Computed values

According to DFT (PBEsol), Sn3Ge4Se4Te3 [R3m] (+2.4% biaxial strain in the (0001) plane) has an a-axis length of 4.242 Å, a cell parameter along the c axis of 70.42 Å, a mass density of 6.106 g/cm3, a mean nearest-neighbour distance of 2.882 Å, a smallest first-neighbour distance of germanium of 2.776 Å and a d_max from Ge to its first coordination shell of 3.060 Å.
According to DFT (PBE), TaRuCN [Pmm2] (at 4 GPa) has an a-axis length of 2.840 Å, a lattice constant b of 2.854 Å, a cell parameter along the c axis of 5.208 Å, a mass density of 12.12 g/cm3, a mean nearest-neighbour distance of 2.145 Å and an average of the 6 shortest interatomic distances from the Ru site of 2.256 Å.
At the DFT (PBE) level, a 2D form of VSeTe (+1% uniaxial strain along a shortest lattice vector) shows an a-axis length of 3.504 Å, a lattice constant b of 5.983 Å, a mean nearest-neighbour distance of 2.576 Å, a distance between the outermost atomic planes of 3.526 Å, a smallest first-neighbour distance of vanadium of 2.501 Å and a d_max from V to its first coordination shell of 2.715 Å.
According to DFT (PBEsol), alpha-quartz SiO2 [P3221] (-1% uniaxial strain along [0001]) has an a-axis length of 4.965 Å, a cell parameter along the c axis of 5.398 Å, a mass density of 2.598 g/cm3, a mean nearest-neighbour distance of 1.621 Å, a smallest first-neighbour distance of oxygen of 1.621 Å and a d_max from O to its first coordination shell of 1.624 Å. Experimentally, unstrained SiO2 (alpha-quartz, P3121) has a = 4.913, c = 5.405 Å (powder XRD). Experimentally, unstrained SiO2 (β-quartz (low-temperature, trigonal), P3121) has a density of 2.65 g/cm³ (298 K).
At the DFT (r2SCAN) level, AlInSb2 [P-4m2] (at 2 GPa) shows an a-axis length of 4.445 Å, a cell parameter along the c axis of 6.287 Å, a mass density of 5.152 g/cm3, a mean nearest-neighbour distance of 2.692 Å, a smallest first-neighbour distance of indium of 2.785 Å and a d_max from In to its first coordination shell of 2.785 Å.
According to DFT (PBE), FeCo [P-6m2] has an a-axis length of 2.499 Å, a cell parameter along the c axis of 4.200 Å, a mass density of 8.390 g/cm3, a mean nearest-neighbour distance of 2.499 Å, a smallest first-neighbour distance of iron of 2.499 Å and a d_max from Fe to its first coordination shell of 2.548 Å. Experimentally, FeCo (wairauite, Pm-3m) has a density of 8.2 g/cm³.
According to DFT (PBE), 3C-SiC has an a-axis length of 4.379 Å, a mass density of 3.171 g/cm3 and a mean nearest-neighbour distance of 1.896 Å. When it is measured, a = 4.358 Å (β) and the density is 3.22 g/cm³ (β, face-centered cubic, X-ray density).
At the DFT (PBE) level, cubic PbF2 shows an a-axis length of 5.992 Å, a mass density of 7.568 g/cm3, a mean nearest-neighbour distance of 2.595 Å, a smallest first-neighbour distance of lead of 2.595 Å and a d_max from Pb to its first coordination shell of 2.595 Å. As measured, PbF2 (Fm-3m) has a = 5.94 Å (β, fluorite) and a density of 7.66 g/cm³ (CaF2 type).
According to DFT (PBE), Co4RuSi10 [R-3m] has an a-axis length of 3.784 Å, a cell parameter along the c axis of 48.15 Å, a mass density of 5.153 g/cm3, a mean nearest-neighbour distance of 2.313 Å, a smallest first-neighbour distance of ruthenium of 2.450 Å and a d_max from Ru to its first coordination shell of 2.553 Å.
According to DFT (PBE), SrNb3O6 [R3m] has an a-axis length of 12.14 Å, a cell parameter along the c axis of 2.867 Å, a mass density of 6.289 g/cm3 and a mean nearest-neighbour distance of 2.127 Å.
At the DFT (PBEsol) level, B2 AuZn [Pm-3m] (at 15 GPa) shows an a-axis length of 3.043 Å, a mass density of 15.45 g/cm3, a mean nearest-neighbour distance of 2.636 Å, a smallest first-neighbour distance of gold of 2.636 Å, a d_max from Au to its first coordination shell of 2.636 Å and a relative volume change of -8.025 %. As measured, AuZn (β' cP2, Pm-3m) at ambient pressure has a = 3.15 Å.
According to DFT (r2SCAN), PdPt3Ge2Si2 [Pm] (+0.8% uniaxial strain along [100]) has an a-axis length of 5.741 Å, a lattice constant b of 3.616 Å, a cell parameter along the c axis of 6.079 Å, a mass density of 11.75 g/cm3, a mean nearest-neighbour distance of 2.437 Å and a smallest first-neighbour distance of palladium of 2.480 Å.
At the DFT (PBE) level, Cr2Nd3Si7 [R-3m] shows an a-axis length of 5.402 Å and a cell parameter along the c axis of 25.04 Å.
According to DFT (r2SCAN), D023 ZrAl3 [I4/mmm] (+1.5% biaxial strain in the (001) plane) has an a-axis length of 4.058 Å, a cell parameter along the c axis of 17.11 Å, a mass density of 4.060 g/cm3, a mean nearest-neighbour distance of 2.869 Å, a smallest first-neighbour distance of zirconium of 2.867 Å and a d_max from Zr to its first coordination shell of 3.031 Å. Experiment gives unstrained ZrAl3 (tetragonal, I4/mmm) a density of 4.1 g/cm³. Experiment gives unstrained ZrAl3 (tetragonal, I4/mmm) a = 4.01, c = 17.32 Å.
At the DFT (PBEsol) level, Co3O4 [Fd-3m] (at 8 GPa) shows an a-axis length of 7.900 Å, a mass density of 6.487 g/cm3, a mean nearest-neighbour distance of 1.877 Å and an avg. 1NN shell distance (Co site) of 1.883 Å. In experiments on Co3O4 (Fd-3m) at ambient pressure, the density is 6.07 g/cm³ (288 to 298 K). In experiments on Co3O4 (cubic spinel, Fd-3m) at ambient pressure, a = 8.076 Å (powder XRD).
According to DFT (PBEsol), MgHgSeTe [R3m] has an a-axis length of 4.436 Å, a cell parameter along the c axis of 21.45 Å, a mass density of 5.879 g/cm3, a mean nearest-neighbour distance of 2.677 Å, a smallest first-neighbour distance of mercury of 2.675 Å and a d_max from Hg to its first coordination shell of 2.774 Å.
According to DFT (PBEsol), CsFe2SiAs [I4mm] (+0.5% biaxial strain in the (001) plane) has an a-axis length of 3.687 Å, a cell parameter along the c axis of 15.36 Å, a mass density of 5.528 g/cm3, a mean nearest-neighbour distance of 2.542 Å, a smallest first-neighbour distance of cesium of 3.559 Å and a d_max from Cs to its first coordination shell of 3.687 Å.
At the DFT-LDA level, cubic TaNaO3 [Pm-3m] (at 16 GPa) shows an a-axis length of 3.843 Å, a mass density of 7.373 g/cm3, a mean nearest-neighbour distance of 2.080 Å, a smallest first-neighbour distance of tantalum of 1.921 Å, a d_max from Ta to its first coordination shell of 1.921 Å and a relative volume change of -6.152 %. Measurements on TaNaO3 (Pm-3m) at ambient pressure find a = 3.931 Å (diffraction). Measurements on TaNaO3 (perovskite type, Pnma) at ambient pressure find a density of 7.119 g/cm³ (X-ray cell volume).
At the DFT (PBE) level, Al7PAs6 [Imm2] (+1% biaxial strain in the (001) plane) shows an a-axis length of 4.075 Å, a lattice constant b of 28.52 Å, a cell parameter along the c axis of 5.643 Å, a mass density of 3.390 g/cm3, a mean nearest-neighbour distance of 2.464 Å and a smallest first-neighbour distance of arsenic of 2.483 Å.
At the PBE+D3(BJ) level, MoWS4 [P-6m2] (-2% biaxial strain in the (0001) plane) shows an a-axis length of 3.088 Å, a cell parameter along the c axis of 12.18 Å, a mass density of 6.736 g/cm3, a mean nearest-neighbour distance of 2.391 Å, a smallest first-neighbour distance of molybdenum of 2.387 Å and a d_max from Mo to its first coordination shell of 2.387 Å.
At the DFT (PBE) level, NiPdGeSi [Pmn21] shows an a-axis length of 3.414 Å, a lattice constant b of 5.612 Å, a cell parameter along the c axis of 6.043 Å, a mass density of 7.625 g/cm3, a mean nearest-neighbour distance of 2.394 Å and a smallest first-neighbour distance of silicon of 2.352 Å.
At the DFT (PBEsol) level, CdMgSSe [Pmm2] (+0.5% uniaxial strain along [010]) shows an a-axis length of 4.169 Å, a lattice constant b of 4.189 Å, a cell parameter along the c axis of 17.45 Å, a mass density of 4.049 g/cm3, a mean nearest-neighbour distance of 2.520 Å and a smallest first-neighbour distance of magnesium of 2.463 Å.
At the DFT (PBE) level, CoAgZn2 [P4/mmm] (+0.5% biaxial strain in the (001) plane) shows an a-axis length of 2.879 Å, a cell parameter along the c axis of 6.748 Å, a mass density of 8.836 g/cm3, a mean nearest-neighbour distance of 2.572 Å, a smallest first-neighbour distance of zinc of 2.493 Å and a d_max from Zn to its first coordination shell of 2.880 Å.
According to PBE+D3(BJ), MoSSe [Cm] (-3.6% biaxial strain in the (100) plane) has an a-axis length of 25.77 Å, a lattice constant b of 3.096 Å, a cell parameter along the c axis of 5.359 Å, a mass density of 6.564 g/cm3, a mean nearest-neighbour distance of 2.420 Å and a smallest first-neighbour distance of molybdenum of 2.372 Å.
At the DFT (PBEsol) level, AlGaIn2Sb4 [Pmm2] (-1% biaxial strain in the (001) plane) shows an a-axis length of 4.430 Å, a lattice constant b of 8.862 Å, a cell parameter along the c axis of 6.387 Å, a mass density of 5.386 g/cm3, a mean nearest-neighbour distance of 2.698 Å and a smallest first-neighbour distance of indium of 2.793 Å.
According to DFT (PBE), ZrHfSiGeO8 [I-4m2] (+1.5% uniaxial strain along [110]) has an a-axis length of 6.724 Å, a cell parameter along the c axis of 6.149 Å, a mass density of 5.955 g/cm3, a mean nearest-neighbour distance of 1.777 Å, a smallest first-neighbour distance of oxygen of 1.650 Å and a d_max from O to its first coordination shell of 1.755 Å.
At the DFT (PBEsol) level, Ge3Si3N8 [C2] shows an a-axis length of 9.368 Å, a lattice constant b of 6.640 Å, a cell parameter along the c axis of 6.578 Å, a mass density of 4.709 g/cm3, a mean nearest-neighbour distance of 1.764 Å and a cell angle beta (conventional cell) of 134.5 °.
At the DFT (PBE) level, Al2InGaO6 [R3] (-2% biaxial strain in the (0001) plane) shows an a-axis length of 4.968 Å, a cell parameter along the c axis of 13.67 Å, a mass density of 5.704 g/cm3, a mean nearest-neighbour distance of 1.905 Å, a smallest first-neighbour distance of aluminum of 1.867 Å and a d_max from Al to its first coordination shell of 1.997 Å.
According to DFT (PBE), willemite-II Si3N4 (+3% biaxial strain in the (111) plane) has an a-axis length of 6.597 Å, a mass density of 3.249 g/cm3, a mean nearest-neighbour distance of 1.773 Å, a smallest first-neighbour distance of nitrogen of 1.768 Å, a d_max from N to its first coordination shell of 1.800 Å and an out-of-plane strain normal to (111) of -1.144 %. When unstrained Si3N4 (β, P63/m) is measured, the density is 3190 kg/m³ (theoretical pore-free density).
At the DFT-LDA level, NbW2Mo3 [C2/m] (+0.8% biaxial strain in the (001) plane) shows an a-axis length of 10.02 Å, a lattice constant b of 3.162 Å, a cell parameter along the c axis of 6.258 Å, a mass density of 13.26 g/cm3, a mean nearest-neighbour distance of 2.703 Å and a smallest first-neighbour distance of molybdenum of 2.679 Å.
At the DFT (PBEsol) level, In3P2Sb [P3m1] shows an a-axis length of 4.301 Å, a cell parameter along the c axis of 10.60 Å, a mass density of 5.165 g/cm3 and a mean nearest-neighbour distance of 2.587 Å.
At the DFT (PBE) level, Ni3Mn5Ti2Hf2 [P63/mmc] shows an a-axis length of 4.844 Å and a cell parameter along the c axis of 15.75 Å.